DFT results

We ran PET-OMat-S (machine-learned potential) on BaCd3Se4 (Pm-3m) and found that its mean atomic volume is 28 A^3/atom.

When trigonal magnesium germanium nitride (MgGeN2) (P3m1) is calculated with PBE, the Hill-averaged shear modulus GH is 70.18 GPa, the E_VRH is 178.0 GPa, the c11 is 234.3 GPa, the c12 is 88.46 GPa, the c13 is 59.35 GPa and the c33 is 267.6 GPa.

We ran rigid-ion Morse (force field) on tetragonal rutile stannic oxide (biaxial ε∥ = -0.8%, (001) plane) and found that its mean atomic volume is 12 A^3/atom. As measured, unstrained SnO2 (P42/mnm) has a volume of 11.97 Å³/atom (diffraction).

When TiWN (P31m) (-2.4% biaxial strain in the (0001) plane) is calculated with PET-MAD-S 1.6 (machine-learned potential), the E(ε) − E(0) is 15.50 meV/atom and the mean biaxial stress (tension positive) is -8.757 GPa.

We ran LDA on L12 AuAg3 and found that its c44 is 57.81 GPa, its Hill-averaged Poisson ratio is 0.383, its polycrystalline P-wave velocity is 3.906 km s⁻¹, its transverse acoustic velocity vT in polycrystalline form is 1.701 km s⁻¹ and its Debye characteristic temperature from elastic data is 226.2 K.

When FePb2 (P42/mnm) is calculated with PET-OMat-S (machine-learned potential), the Hill-averaged shear modulus GH is 32.90 GPa, the E_VRH is 86.05 GPa, the Hill-averaged Poisson ratio is 0.308, the polycrystalline P-wave velocity is 3.324 km s⁻¹, the transverse acoustic velocity vT in polycrystalline form is 1.751 km s⁻¹ and the Debye characteristic temperature from elastic data is 201.3 K.

We ran HSE03 on WVS3Se (P3m1) (+1.6% biaxial strain in the (0001) plane) and found that its max. atomic spin moment ms is 1.037 μB.

We ran HSE06 on KLaTi2O6 (P4/mmm) (+1.2% biaxial strain in the (001) plane) and found that its theoretical minimum vertical band gap is 3.495 eV.

We ran r2SCAN+D3(BJ) on trigonal indium gallium aluminum phosphide InGaAlP3 (P3m1) (remark: doubtful: it includes the strain energy of another functional's geometry) and found that its formation energy from the elements is -0.5 eV atom⁻¹.

When 3C-SiC (F-43m) (-3% biaxial strain in the (110) plane) is calculated with PBE+D4, the E(ε) − E(0) is 34.04 meV/atom and the mean biaxial stress (tension positive) is -18.53 GPa.

When rhombohedral NbLi2PO6 (R3) is calculated with HSE06@PBE, the theoretical minimum vertical band gap is 5.225 eV.

We ran PBE on orthorhombic Mn-Pd-Pt-Ni compound MnPdPtNi (Pmmm) (8 GPa) and found that its D(EF) is 0.832 states/eV per atom, its average band velocity magnitude at EF is 3.393 10⁵ m/s, its electron spin polarization in an energy window around EF is -1.56 % and its max. atomic spin moment ms is 3.564 μB.

We ran PBE+D3(BJ) on orthorhombic AlB3P4 (Imm2) and found that its mean atomic volume is 17 A^3/atom.

When cubic Zr-W compound ZrW2 (Fd-3m) (biaxial ε∥ = +0.75%, (001) plane) is calculated with EAM (force field), the mean atomic volume is 19 A^3/atom. In experiments on unstrained ZrW2 (Fd-3m), the volume is 18.40 Å³/atom (diffraction).

We ran PBE on tetragonal Zr-Ag-In compound Zr2AgIn (P4mm) (remark: doubtful: it includes the strain energy of another functional's geometry) and found that its formation energy from the elements is 0.0 eV atom⁻¹.

When monoclinic cobalt nickel oxide CoNi3O4 (P2/m) (uniaxial [100] strain of -0.75%) is calculated with rigid-ion Morse (force field), the mean atomic volume is 9 A^3/atom.

When monoclinic W-Al compound WAl4 (Cm) (biaxial ε∥ = +1%, (010) plane) is calculated with PBEsol (remark: doubtful), the N(E) within ~0.4 eV of EF is 0.284 states/eV per atom.

When NbMo (R-3m) is calculated with TPSS, the N(E) within ~0.2 eV of EF is 0.904 states/eV per atom and the average band velocity magnitude at EF is 5.759 10⁵ m/s.

We ran PBE on tetragonal scandium vanadium thallium carbide Sc3V3Tl2C2 (P-4m2) and found that its formation energy from the elements is -0.3 eV atom⁻¹.

When orthorhombic Au-Cu-Sn compound AuCuSn8 (C222) is calculated with optB88-vdW, the mean atomic volume is 26 A^3/atom.

When monoclinic cadmium gallate (CdGa2O4) (Cc) is calculated with LDA, the average electron effective mass is 0.20 m0.

When trigonal Ni-Cu-In compound Ni4Cu3In7 (P3m1) is calculated with PBEsol (remark: doubtful), the N(E) within ~0.4 eV of EF is 0.765 states/eV per atom.

We ran PBEsol on AuPb4 (Ccce) (started as Ccce) and found that its formation energy from the elements is 0.0 eV atom⁻¹.

When orthorhombic La-Mn-Co compound LaMnCo (Imma) is calculated with PET-OMat-S (machine-learned potential), the formation energy from the elements is 0.0 eV atom⁻¹.